First-principles data

We ran r²SCAN on CoIr$_9$Ru$_2$ (P4/mmm) (-0.5% biaxial strain parallel to (100)) (remark: doubtful) and found that its net moment is 0.2 μB per atom.
We ran PBEsol on Ta2TiGe3C6 (P3m1) and found that its elastic constant C33 is 336.9 GPa, its elastic constant C44 is 47.14 GPa, its Poisson's ratio (Hill average) is 0.313, its longitudinal speed of sound in a polycrystal is 6.185 km/s, its transverse speed of sound in a polycrystal is 3.224 km/s and its elastic Debye temperature is 459.1 K.
We ran PBEsol on Sr$_2$Se$_3$ (P$\bar{1}$) and found that its energy of formation is -1.6 eV per atom.
We ran PET-OMat-S (machine-learned potential) on TiCoY$_2$O$_6$ (R$\bar{3}$) and found that its lowest optical phonon at the zone centre (negative if imaginary) is 88.24 cm⁻¹.
We ran DD-RSH-CAM on 4H-tin disulfide (P6$_3$mc) and found that its theoretical band gap is 2.4 eV. Experimentally, it has a band gap of 2.22 eV (4-layer polytype, optical absorption).
When Hg$_2$Mg$_2$Sr (I4/mmm) (+2.4% biaxial strain parallel to (100)) is calculated with HSE06 (remark: doubtful: the k-mesh, or the interpolation on it, may be too coarse), the density of states within about 0.2 eV of the Fermi level is 0.513 states/eV per atom, the energy relative to the unstrained cell is 6.969 meV/atom and the mean in-plane stress, positive in tension is 0.319 GPa.
When CoNi$_7$ (R$\bar{3}$m) is calculated with PBEsol, the volume is 10 Å³ per atom.
When Zn$_3$PdBa (Pm$\bar{3}$m) (at 6 GPa) is calculated with HSE06, the volume is 22 Å³ per atom.
When KVBr6 (F-43m) is calculated with PBEsol, the shear modulus (Hill average) is 2.11 GPa, the Young's modulus (Hill average) is 5.94 GPa, the elastic constant C11 is 12.23 GPa, the elastic constant C12 is 10.49 GPa, the elastic constant C44 is 3.75 GPa and the Poisson's ratio (Hill average) is 0.410.
We ran PBEsol on FeBe$_4$Ge (F$\bar{4}$3m) and found that its shear modulus (Hill average) is 93.04 GPa, its Young's modulus (Hill average) is 232.7 GPa, its elastic constant C11 is 349.2 GPa, its elastic constant C12 is 58.46 GPa, its elastic constant C44 is 68.47 GPa and its Poisson's ratio (Hill average) is 0.250.
We ran r²SCAN on RhRb$_5$TeO$_2$ (P4/mmm) and found that its bulk modulus is 22 GPa.
When CaBeO$_2$ (I$\bar{4}$2d) (under biaxial strain of +1.5% in the (001) plane, other dimensions fixed) is calculated with DD-PBE0, the onset of strong absorption (10 per μm) is 8.055 eV, the reflectance at 589 nm is 7.466 %, the refractive index at 589 nm is 1.752, the extinction coefficient at 589 nm is 0.000, the refractive index at 193 nm is 1.977 and the extinction coefficient at 193 nm is 0.000.
When Pu$_2$O$_2$Se (P$\bar{3}$m1) is calculated with r²SCAN (remark: doubtful), the density of states within about 0.2 eV of the Fermi level is 0.635 states/eV per atom and the spin polarisation near the Fermi level is 100 %.
When Cs2SiH6 (Fm-3m) (-1% uniaxial strain along [001]) is calculated with GAM, the energy relative to the unstrained cell is 0.175 meV/atom and the uniaxial stress, positive in tension is -0.216 GPa.
We ran r²SCAN on Ag$_2$Pt$_9$Cr (P4/mmm) (remark: doubtful; without LO-TO splitting) and found that its top optical phonon is 218 cm⁻¹.
When AlGaS2Te (Cc) is calculated with r²SCAN, the volume is 26 Å³ per atom.